[r²SCAN] calcium cobalt iridium boride (Ca₂Co₂Ir₃B₄) [Fmmm, No. 69]: bulk modulus = 187 GPa
[r²SCAN+rVV10] barium aluminum tin sulfide (BaAl₂SnS₆) [C2/c, No. 15]: bulk modulus = 55 GPa
[r²SCAN] HfCuAl [P-62m]: bulk modulus = 142 GPa
[r²SCAN] Ru-Pt compound Ru₅Pt [P-62m, No. 189]: bulk modulus = 330 GPa
[r²SCAN] CoAl3 [C2/m]: bulk modulus = 131 GPa
[r²SCAN+rVV10] Tl₂HgSiSe₄ [I-42m, No. 121]: bulk modulus = 33 GPa
[r²SCAN] magnesium copper aluminum silicide (Mg₃CuAl₃Si₂) [P-62m, No. 189]: bulk modulus = 83 GPa
[r²SCAN+U] magnesium manganese tungsten oxide (Mg₂MnWO₆) [R3, No. 146]: bulk modulus = 148 GPa
[r²SCAN] lanthanum palladium zinc germanide (LaPdZnGe₂) [I-4m2, No. 119]: bulk modulus = 101 GPa
[r²SCAN] Zr-Ti-Cu compound Zr₄TiCu [P4/mmm, No. 123]: bulk modulus = 98 GPa
[r²SCAN] thorium tantalum oxide (ThTa₂O₇) [C2/m, No. 12]: bulk modulus = 188 GPa
[r²SCAN] Sc-Pd-Al compound Sc₃Pd₁₂Al [P4/mmm, No. 123]: bulk modulus = 164 GPa
[r²SCAN+rVV10] silver chromium telluride (AgCrTe₂) [R3m, No. 160]: bulk modulus = 59 GPa
[r²SCAN] Zr-Co-Rh-Sn compound ZrCoRhSn [F-43m, No. 216]: bulk modulus = 169 GPa
[r²SCAN] platinum manganese silicide (Pt₂MnSi) [Cmcm, No. 63]: bulk modulus = 185 GPa
[r²SCAN+rVV10] C₉H₇NO₄Zn [C2/c, No. 15]: bulk modulus = 37 GPa
[r²SCAN+rVV10] C12H12N2O2S [P-1]: bulk modulus = 12 GPa
[r²SCAN+U] bixbyite-type Fe₂O₃: bulk modulus = 202 GPa [expt.: Fe2O3 (R-3c): bulk modulus 231 GPa (powder, X-ray diffraction under hydrostatic compression below 30 kbar)]
[r²SCAN+rVV10] Y4BiAs2Se [P2/m]: bulk modulus = 77 GPa
[r²SCAN] Mg-V-Ir compound MgV₂Ir₃ [P4/mmm, No. 123]: bulk modulus = 214 GPa
[r²SCAN] Ta6RuGa [Pm-3]: bulk modulus = 219 GPa
[r²SCAN] barium niobium ruthenium arsenide (BaNbRuAs₂) [I-4m2, No. 119]: bulk modulus = 84 GPa
[r²SCAN] BaCa(CO3)2 [P21/m]: bulk modulus = 64 GPa [expt.: bulk modulus 57 GPa (barytocalcite, monoclinic, single crystal, 300 K, high-pressure single-crystal and powder XRD)]
[r²SCAN] samarium palladium arsenide (SmPd₂As₂) [I4/mmm, No. 139]: bulk modulus = 117 GPa